Calculated properties

Formula; Space group; Theory; Result; observed
PrSeF; P4/nmm; r2SCAN; "hole mass (in the ab plane) 0.37 m_e; hole mass (along c) 7.4 m_e"; -
Bi2OS2; Ibam; r2SCAN+rVV10; "hole density of states mass 1.0 m_e; effective density of valence states at 300 K 2.6e+19 per cm³; distance to the next valence band 0.29 eV"; -
Au5Ge2Sb2; C2/m, no. 12; r2SCAN; "electrons per atom (filled shells, Sb 5s) 1.8; band centre from the Fermi level (filled shells, Sb 5s) -9.34 eV; electrons per atom (filled shells, Sb 5p) 3.4; band centre from the Fermi level (filled shells, Sb 5p) -3.54 eV"; -
Ga2Te2Se; Imm2, no. 44; HSE06; "computed least direct gap 1.98 eV; computed band gap with spin-orbit coupling 1.72 eV; computed least direct gap with spin-orbit coupling 1.81 eV"; Ga2Te2Se (defect zincblende with ordered vacancy planes, F-43m): band gap 1.22 eV (optical transmission and reflectance)
RbMnSbI6; P312, no. 149; HSE06; computed band gap 3.07 eV; -
Ca2TaVO6; P-1; r2SCAN+U shifted to the HSE06 gap; "onset of direct absorption at 1 per μm 2.88 eV; computed onset above band gap 0.16 eV; onset of direct absorption at 10 per μm 2.88 eV; direct absorption at 589 nm 0.00 per μm; efficiency of an ideal solar cell 0.5 μm thick by direct absorption 5.1 %"; -
MnSn2SbO8; Cmmm; r2SCAN with spin–orbit coupling; "magnetic anisotropy constant 0.22 MJ/m³; magnetic anisotropy energy 0.19 meV per magnetic atom"; -
Li2TaNbS4; P-6m2; r2SCAN; "quadrupole coupling size (Ta) 518 MHz; highest NQR line (Ta) 111 MHz; field gradient Vzz (Nb) -3.03 ×10²¹ V/m²; field gradient's asymmetry (Nb) 0.00; quadrupole coupling size (Nb) 23.5 MHz; highest NQR line (Nb) 3.91 MHz"; -